Computed values

formula	space group	system	functional	result	expt.
In$_{2}$GeSe	I-42d	temperature: 300, doping: 20	scattering in proportion to the density of states in r²SCAN with spin-orbit coupling	Seebeck coefficient α at 300 K for 10²⁰ cm⁻³ hole doping with relaxation time τ ∝ 1/DOS 96 μV K⁻¹	-
Ni$_{4}$Nb$_{2}$O$_{9}$	Pbcn	point defect $\mathrm{V_{O}}^{0}$	DFT (r2SCAN)	total magnetic moment difference (cell with one vacancy minus perfect cell) 0.00 Bohr magnetons	-
Gd$_{5}$Te$_{7}$	C2/m	-	DFT (r2SCAN)	shear modulus μ 24 GPa; tensile modulus 63 GPa	-
rock-salt potassium iodide	-	-	DFT (r2SCAN)	E$_{form}$ -1.7 eV per atom	formation enthalpy = -327.9 kJ/mol (compiled standard enthalpy)
Hf2Se	P63/mmc	(0001) surface	r²SCAN+rVV10	γ$_{surf}$ 1.5 J/m2	-
AgZn$_{2}$O(BO$_{3}$)	P2$_{1}$/c	-	hybrid DFT (HSE06)	calculated E$_{g}$^dir 2.69 eV; calculated E$_{gap}$ with SO coupling 2.62 eV; theoretical density 4.63 g/cm^3; E$_{compound}$ − E$_{competing}$ phases 56 meV/atom	-
Co$_{2}$MnSn	Fm-3m	-	DFT (r2SCAN)	volume 13 Å^3/atom	volume = 13.57 Å³/atom (diffraction)
(01-12) Mn$_{4}$Co$_{5}$Ga surface	R-3m	-	DFT (r2SCAN)	γ$_{surf}$ 2.3 J/m2	-
Sc$_{4}$SiTe$_{3}$	R-3m	-	r²SCAN+rVV10	shear modulus μ 42 GPa; tensile modulus 105 GPa	-
La$_{16}$MgCu$_{15}$Sb$_{32}$	I-42m	-	r²SCAN+rVV10	shear modulus μ 34 GPa; tensile modulus 89 GPa	-
NiGaO$_{3}$	P-1	-	r²SCAN+U	volume 9 Å^3/atom	-
(1 1 -1) Tm$_{5}$Te$_{8}$ surface	C2/m	-	r²SCAN+rVV10	γ$_{surf}$ 0.5 J/m2	-